ceria (CeO2) (Fm-3m), -1% uniaxial strain along [111]
functional: SevenNet-0 (machine-learned potential)
volume: 13.6 Å³ per atom
observed: unstrained CeO2 (Fm-3m): volume = 13.18 Å³/atom (298 K, diffraction)

cubic Sc4Se3N (Pm-3m)
functional: GGA-PBE
bulk modulus: 97 GPa